First-principles data

Task: estimate the PBEsol+D3(BJ) result for monoclinic ZnSiPSb in Cc, No. 9 ((001) plane strained biaxially by -1.5%).
Answer: volume 21.6 Å³ per atom

Q: What does MACE-MPA-0+D3(BJ) (machine-learned potential) give for Si2Sb2Te3Se3 in P1, No. 1?
A: The volume is 28.8 Å³ per atom.

In experiments on unstrained Mo (Im-3m), the volume is 15.57 Å³/atom (diffraction).
Task: estimate the PET-OMAD-S (machine-learned potential) result for cubic molybdenum in Im-3m, No. 229 ((110) plane strained biaxially by +1.6%).
Answer: volume 15.6 Å³ per atom

In experiments on ZrSiO4 (I41/amd), the volume is 10.90 Å³/atom (diffraction).
Q: What does r2SCAN give for zircon (ZrSiO<sub>4</sub>)?
A: The volume is 10.9 Å³ per atom.